PBEsol predicts that half-Heusler lithium zinc nitride has a theoretical smallest direct gap of 0.681 eV. When it is measured, the band gap is 1.98 eV (photoacoustic spectroscopy).

LDA predicts that TiZnGa2 [P4/mmm] has a density of states within about 0.2 eV of the Fermi level of 0.293 states/eV per atom and a mean Fermi velocity of 6.544 10⁵ m/s.

PET-OMat-S (machine-learned potential) gives Te (tellurium) [No. 152] (uniaxial strain ∥ [0001]: -0.5%) a lowest optical phonon at the zone centre (negative if imaginary) of 76.26 cm⁻¹.

r²SCAN gives Hf1 Mo1 S8 Sn2 [No. 12] (biaxial ε<sub>∥</sub> = +1.5%, (010) plane) a lowest optical phonon at the zone centre (negative if imaginary) of -96.93 cm⁻¹.